crystal; space group; system; functional; remark; result; measured
Mo10Si5P; I422; -; hybrid DFT (HSE06); -; average DOS within approximately ±0.4 eV of the Fermi level 0.530 states/eV per atom; -
orthorhombic SrLaNSe; Pca2₁; -; DFT (PBEsol); -; V/N 26 Å³ per atom; -
orthorhombic HgZn₄S₃Se₂; Imm2; neutral Se-on-S antisite (site 3 of 3), 30-atom supercell; DFT (r2SCAN); -; "computed largest gap near E_F 1.420 eV; computed electronic gap between occupied and empty levels 1.420 eV"; -
rhombohedral Pd₂AuSn₄; R-3m; -; DFT (PBEsol); -; computed band gap 0.0 eV; -
trigonal IrCoPbO₆; P312; neutral O-site vacancy, 27-atom supercell; DFT (PBEsol); doubtful: the cells may be in different spin or electronic states, so their differences needn't come from the stated change; net spin magnetization integrated over the cell 0.668 μB; -
orthorhombic Ag₂Ga₃Sn₃; C222; -; r²SCAN+SOC; -; ΔH_f 0.2 eV/atom; -
BaPdZn2; Cmcm; (110) surface, 11.8 Å film; DFT (PBEsol); -; surface energy γ 0.9 J/m^2; -
MgSc4PdCu2; R-3m; In substituting for Pd, 1 in 4; hybrid DFT (HSE06); -; average DOS within approximately ±0.4 eV of the Fermi level 0.609 states/eV per atom; -
cubic Hf₃Zn₃N; Fd-3m; substitutional Sb impurity at the Hf site, 1/12 substitution; HISS; -; average DOS within approximately ±0.4 eV of the Fermi level 0.382 states/eV per atom; -
monoclinic copper aluminum ditelluride (CuAlTe₂); Pm; 2D sheet, layer count 1; r²SCAN+D3(BJ); -; ΔH_f -0.2 eV/atom; -
trigonal Ca₂MgS₃; P-3m1; substitutional Li impurity at the Mg site, 1/4 substitution; r²SCAN+D3(BJ); doubtful; "net spin magnetization integrated over the cell 0.000 μB; largest atomic spin magnetic moment 0.000 μB"; -
tetragonal WZnAl₂; I-4m2; (100) face, film 7.4 angstroms in thickness; HSEsol; -; workfunction 4.2 eV; -
orthorhombic Y₂PdAuAl₄; Amm2; (010) face, film 4.3 angstroms in thickness; r²SCAN+rVV10; -; average DOS within approximately ±0.2 eV of the Fermi level 0.644 states/eV per atom; -
tetragonal Sc₅Sb₄Te; I4/m; (001) face, film 8.7 angstroms in thickness; DFT (r2SCAN); -; "⟨d_NN⟩ 2.872 angstrom; distance between the top and bottom atomic planes of the slab 6.142 angstrom; shortest interatomic distance d_min 2.807 angstrom"; -
monoclinic ordered Cd₀.₂Zn₀.₈Te; Cm; neutral Te interstitial, 30-atom supercell; TASK; -; "computed largest gap near E_F 1.933 eV; computed electronic gap between occupied and empty levels 1.933 eV"; -
monoclinic zinc sulfide (ZnS); Cm; substitutional Re impurity at the Zn site (site 3 of 5), 1/15 substitution; DFT (r2SCAN); doubtful: a missing or small moment may come from starting with too little spin, or none; "net spin magnetization integrated over the cell 1.001 μB; largest atomic spin magnetic moment 0.602 μB"; -
tetragonal VIr₆Rh; P4/mmm; neutral Ir-on-vanadium antisite, supercell size: 32 atoms, reference: pure elements; DFT (PBEsol); -; formation energy E_f 2.0 eV; -
trigonal AlInSi₂S₆; P312; -; DFT (LDA); -; "hole eff. mass (directional harmonic avg.) 1.664 m_e; ΔH_mix relative to InSiS₃ (P-31m) and AlSiS₃ (P-31m) 6.122 meV per atom"; -
monoclinic MgMnBi₂S₄Br₂; C2/m; -; hybrid DFT (HSE06); not the ground state; shortest interatomic distance d_min 2.542 angstrom; -
Au14CuGe; Amm2; neutral Au vacancy (site 4 of 7), 32-atom cell; DFT (r2SCAN); -; "average nearest-neighbor outward relaxation at the defect site -0.078 angstrom; maximum host-atom displacement 0.224 angstrom"; -
monoclinic In₂SbSe; C2/m; -; DFT (r2SCAN); -; V/N 27 Å³ per atom; -
AgCu2PS4; Pmn21; -; DFT (r2SCAN); -; "lattice constant a 7.631 angstrom; b-axis length 6.268 angstrom; lattice parameter c 6.176 angstrom"; a = 7.632, b = 6.292, c = 6.176 Å (single crystal, 293 K, single-crystal X-ray diffraction, on the paper's own axes)
monoclinic Ge₃SiC; C2/m; substitutional N impurity at the C site, 1/6 substitution; hybrid DFT (HSE06); -; average DOS within approximately ±0.4 eV of the Fermi level 0.106 states/eV per atom; -
cubic CoAsTe; P2₁3; (001) face, film 8.9 angstroms in thickness; DFT (PBEsol); -; surface energy γ 1.0 J/m^2; -
trigonal Ru₉Ir₅; P3m1; substitutional Co impurity at the Ru site (site 4 of 9), with 3.7% cobalt; r²SCAN+rVV10; doubtful; net spin magnetization integrated over the cell 1.505 μB; -
Pd3Cu2Au3; Amm2; -; hybrid DFT (HSE06); doubtful: it includes the strain energy of another functional's geometry; ΔH_f -0.2 eV/atom; -
Ca2TaPt3Si4; C222; Au substituting for Pt (4-fold site), 1 in 9; hybrid DFT (HSE06); -; average DOS within approximately ±0.4 eV of the Fermi level 0.317 states/eV per atom; -
orthorhombic lanthanum indate; -; -; TM; -; computed band gap 3.0 eV; -
cubic Ti₄Ir₇Si₆; Im-3m; substitutional Nb impurity at the Ti site, 1/8 substitution; hybrid DFT (HSE06); doubtful: it includes the strain energy of another functional's geometry; energy of substitution 1.4 eV; -
tetragonal TiAlN; I-4m2; substitutional Zr impurity at the Ti site, 1/10 substitution; DFT (PBEsol); -; average DOS within approximately ±0.4 eV of the Fermi level 0.545 states/eV per atom; -
rhombohedral Sc₈P₃Te₃S; R-3m; -; DFT (PBEsol); -; average DOS within approximately ±0.4 eV of the Fermi level 0.517 states/eV per atom; -
B4 magnesium selenide; -; substitutional Ga impurity at the Mg site, 1/24 substitution; PBEsol+D3(BJ); doubtful: the moment doesn't fit the electron count, so bands are partly filled on this k-mesh; "net spin magnetization integrated over the cell 0.747 μB; largest atomic spin magnetic moment 0.196 μB"; -